First-principles data

kotoite (magnesium orthoborate) / r2SCAN+rVV10 / lattice constant a: 4.491 angstrom / b-axis lattice constant: 5.371 angstrom / c-axis length: 8.386 angstrom; vs lab value: a = 4.497, b = 5.398, c = 8.416 Å (diffraction, on the paper's own axes)
cubic GaV₄S₈ / optB88-vdW / lattice constant a: 9.719 angstrom; vs lab value: a = 9.661 Å (diffraction)
LaFe4Sb12 [Im-3] / DFT (r2SCAN) (remark: in its own antiferromagnetic order) / net magnetic moment μ: 0.00 μB/atom
tiemannite (mercury selenide) / optB86b-vdW / lattice constant a: 6.201 angstrom; vs lab value: a = 6.085 Å (zincblende, 300 K)
vacancy-ordered double perovskite rubidium hexabromostannate / LAK / theoretical E_g: 1.68 eV
zincblende magnesium sulfide / RPBE / average volume per atom: 23.8 Å3/atom; vs lab value: MgS (Fm-3m): volume = 17.61 Å³/atom (diffraction)
cesium tellurium iodide [Fm-3m] / DFT (PBE) / E_form: -0.83 eV atom⁻¹
thallium(I) sulfide [R3] / rVV10 / lattice constant a: 12.576 angstrom / c-axis length: 18.136 angstrom; vs lab value: a = 12.2, c = 18.17 Å (distorted anti-CdI2 type, synthetic)
Pd₂HfGa [Fm-3m] / optB86b-vdW / net magnetic moment μ: 0.00 μB/atom
ZrW2O8 [P213] / PBE0 / average volume per atom: 17.7 Å3/atom; vs lab value: volume = 17.44 Å³/atom (diffraction)
A15 Cr₃Ga / DFT (r2SCAN) / lattice constant a: 4.867 angstrom; vs lab value: a = 4.652 Å
double perovskite strontium yttrium tantalate / r2SCAN+D3 / lattice constant a: 5.790 angstrom / b-axis lattice constant: 5.867 angstrom / c-axis length: 10.042 angstrom / β angle: 125.03 deg